| formula | space group | system | theory | remark | result | observed |
|---|---|---|---|---|---|---|
| LaGdO$_3$ | P6$_3$/mmc | - | TPSSh | - | theoretical band gap 3.49 eV | - |
| Sn$_3$Y | Cmcm | at 2 GPa | r2SCAN | - | elastic Debye temperature 267.1 K | Sn3Y (Pm-3m) at ambient pressure: Debye temperature 210 K (calorimetric) |
| KLuFeCl6 | P312 | - | r2SCAN | - | largest spin moment on one atom 3.610 μB | - |
| V$_5$MnB$_8$ | C2 | - | PET-OMat-S (machine-learned potential) | - | volume 8.4 Å³/atom | - |
| CsCl-type CoSi | Pm-3m | - | r2SCAN | - | volume 10.5 Å³/atom | - |
| NbPt | Pmma | +1.2% shear strain between [010] and [001] | r2SCAN | - | mean distance to the nearest neighbour 2.789 Å; shortest distance from Pt to its first shell of neighbours 2.789 Å; longest distance from Pt to its first shell of neighbours 2.919 Å | - |
| Sn$_6$Pb$_2$Se$_7$S | Cm | biaxially strained by -1% in the (010) plane | r2SCAN+rVV10 | - | hole mass (harmonic mean over directions) 0.154 m_e; energy relative to the unstrained cell 1.078 meV/atom; mean in-plane stress, positive in tension -0.609 GPa | - |
| Mg$_6$S$_4$SeTe | Cm | - | LDA | doubtful | hole mass (harmonic mean over directions) 0.535 m_e | - |
| BaAlBO3F2 | P63/m | at 12 GPa | LMBJ | doubtful | hole mass (harmonic mean over directions) 4.393 m_e | - |
| C$_2$H$_3$P | Cmc2$_1$ | at 3 GPa | HSE06+D3 | - | theoretical smallest direct gap 3.955 eV | - |
| NbCoBa$_2$O$_6$ | Fm$\bar{3}$m | - | PBEsol | - | volume 12.3 Å³/atom | - |
| WAs | Cmcm | - | PBEsol | - | volume 15.6 Å³/atom | - |
| HgZn$_2$Te$_3$ | P1 | under uniaxial strain of -2.4% in the [001] direction | r2SCANh | - | theoretical band gap 0.98 eV | - |
| NbHfSrLiO$_6$ | F$\bar{4}$3m | - | MACE-MPA-0+D3(BJ) (machine-learned potential) | without LO-TO splitting | top optical phonon 896 cm-1 | - |
| Pb$_2$AuPtLa | P4/nmm | - | MS-PBEl | - | density of states within about 0.2 eV of the Fermi level 0.424 states/eV per atom | - |
| Mg$_6$Te$_5$Se | C2/m | -3.6% strain along [010], no Poisson relaxation | SevenNet-l3i5 (machine-learned potential) | - | energy relative to the unstrained cell 9.426 meV/atom; uniaxial stress, positive in tension -3.357 GPa | - |
| Ta$_4$Zr$_3$C$_7$ | R3m | biaxially strained by -1.5% in the (0001) plane | vdW-DF-cx | - | density of states within about 0.4 eV of the Fermi level 0.275 states/eV per atom | - |
| C$_7$H$_{10}$O$_5$ | P1 | at 3 GPa | optB88-vdW | - | theoretical band gap 4.69 eV | - |
| Al$_2$LuLaO$_6$ | P$\bar{3}$m1 | - | HSE06 | - | lattice constant a 3.552 Å; lattice constant c 11.34 Å; density 6.216 g/cm³; mean distance to the nearest neighbour 1.938 Å; shortest distance from La to its first shell of neighbours 2.356 Å; longest distance from La to its first shell of neighbours 2.356 Å | - |
| C$_6$H$_9$BrN$_2$Se$_2$ | C2/c | at the lattice parameters of C$_6$H$_9$BrN$_2$S$_2$ | r2SCAN+D3(BJ) | doubtful: the cell isn't fully relaxed | theoretical smallest direct gap 2.508 eV | - |
| Ga$_2$TeSe | P$\bar{6}$m2 | - | r2SCAN+D3(BJ) | - | hole mass (harmonic mean over directions) 0.266 m_e; energy relative to the P63mc order 0.069 meV/atom | - |
| ZnCdCaSi$_2$ | I$\bar{4}$m2 | - | HSE06 | - | energy of formation -0.19 eV/atom | - |
| WIr2Co | Ama2 | - | r2SCAN | - | volume 13.7 Å³/atom | - |
| C2H6S2 | P212121 | +1.5% shear strain between [100] and [010] | HISS | - | theoretical band gap 5.94 eV | - |
| SnCdTe$_2$ | P4/mmm | - | PBEsol | - | density of states within about 0.2 eV of the Fermi level 0.234 states/eV per atom; mean Fermi velocity 6.682 10⁵ m/s; shear modulus (Hill average) 23.48 GPa; Young's modulus (Hill average) 61.15 GPa; elastic constant C11 80.66 GPa; elastic constant C12 51.32 GPa | - |
| MoTiCN | R3m | - | WC | doubtful: it includes the strain energy of another functional's geometry | energy of formation -0.99 eV/atom | - |
| AuRhTa$_{12}$Sb$_2$ | Pmm2 | biaxially strained by +1.6% in the (001) plane | PBEsol | - | volume 17.9 Å³/atom | - |
| K$_2$SiAsP | Ima2 | - | LAK | - | mean electron mass 0.75 m_e | - |
| C2N4O4Te3 | C2/c | +2.4% uniaxial strain along [010], other dimensions held | HSE06+D3 | - | theoretical smallest direct gap 1.414 eV; energy relative to the unstrained cell 0.762 meV/atom; uniaxial stress, positive in tension 0.711 GPa | - |
| CTe$_2$ | Pbcn | at 2 GPa | PET-MAD-S 1.6+D3(BJ) (machine-learned potential) | - | volume 26.8 Å³/atom | - |
| MnSn2 | I4/mmm | - | HSE06 | not the ground state; doubtful: it relaxed to a cell whose proportions differ from the given one's by over 8% | theoretical band gap 0.00 eV | - |
| Ti$_2$BiKO$_6$ | R3 | - | r2SCAN | - | volume 12.4 Å³/atom | - |